First-principles data

PET-OMat-S (machine-learned potential) run on tetragonal CdZn2S2Se [I-4m2] finished: volume = 23.2 Å³/atom
rVV10 run on monoclinic GaCl2I [C2/m], at p = 6 GPa (remark: doubtful: it relaxed to a cell whose proportions differ from the given one's by over 8%) finished: volume = 25.7 Å³/atom
rVV10 run on cinnabar-type HgSe [P3221] finished: volume = 27.6 Å³/atom; vs lab value: HgSe (F-43m): volume = 27.98 Å³/atom (diffraction)
DFT-HSE06 run on CaPdCl5 [C2/c] finished: volume = 26.3 Å³/atom
MS1 run on orthorhombic Mo2PdSi3 [Amm2] finished: volume = 14.0 Å³/atom
MACE-MPA-0 (machine-learned potential) run on rhombohedral HgGeO3 [R-3c] finished: volume = 11.4 Å³/atom
vdW-DF2 run on trigonal TlMgScCl6 [P312] finished: volume = 29.6 Å³/atom
HSEsol run on tetragonal LaAuZnGa2 [I-4m2] finished: volume = 19.7 Å³/atom
GFN1-xTB (tight binding) run on tetragonal In2Ga2BN5 [I-4m2] finished: volume = 12.6 Å³/atom
Stillinger-Weber (force field) run on Cd4HgSe5 [R3m], at 8 GPa finished: volume = 24.5 Å³/atom
DFT-HSE06 run on Ta2VCo3 [R-3m] finished: volume = 12.8 Å³/atom
r²SCAN+D3(BJ) run on hexagonal SrHOI [P63mc] finished: volume = 22.4 Å³/atom